First-principles data

PbZrO₂Se [P4/mmm], at 2.5 GPa / PW91 / volume: 18.8 Å³ per atom
BaZrNi₁₀ [P6/mmm] / DFT-PBE / volume: 14.0 Å³ per atom
MgAuF₃ [Pm3̄m] / WC / volume: 12.2 Å³ per atom
Mg2CdZn3O6 [Cm], +0.5% biaxial strain in the (001) plane / DFT-PBEsol / volume: 12.5 Å³ per atom
NaCoFeF₆ [P4₂nm] / PBE+U / volume: 12.7 Å³ per atom
Be₃Al [P6̄m2] / MACE-MPA-0 (machine-learned potential) (remark: doubtful: it relaxed to a cell whose proportions differ from the given one's by over 8%) / volume: 10.2 Å³ per atom
ordered Sn₁.₅Ge₀.₅C [I4̄m2], +1.5% uniaxial strain along [110] / RPBE / volume: 21.5 Å³ per atom
MgO [F-43m] / DFT-PBEsol / volume: 12.0 Å³ per atom [observed: MgO (Fm-3m): volume 9.33 Å³/atom (298 K, diffraction)]
HfSn3O8 [Pmmm] / DFT-PBE / volume: 12.7 Å³ per atom
RbOs2O6 [Fd-3m] / PET-MAD-S 1.6 (machine-learned potential) / volume: 14.3 Å³ per atom [observed: volume 14.37 Å³/atom (300 K, diffraction)]
ZrPtSi [F4̄3m] / DFT (r2SCAN) / volume: 19.0 Å³ per atom [observed: ZrPtSi (Pnma): volume 16.17 Å³/atom (295 K, diffraction)]
3R-MoS2 [R3m] / rev-vdW-DF2 / volume: 17.8 Å³ per atom [observed: volume 17.73 Å³/atom (diffraction)]
Ba2ZrTiO6 [Fm-3m], started as R3m / WC / volume: 13.6 Å³ per atom
PbTi₂ZrO₆ [P4/mmm] / MACE-MPA-0 (machine-learned potential) / volume: 12.0 Å³ per atom
SnSi₂Ge₃ [P3m1], -1% uniaxial strain along [0001] / SevenNet-l3i5 (machine-learned potential) / volume: 24.1 Å³ per atom
TiHf2NbO8 [Cmmm], +1.6% biaxial strain in the (001) plane / MACE-MPA-0 (machine-learned potential) / volume: 12.4 Å³ per atom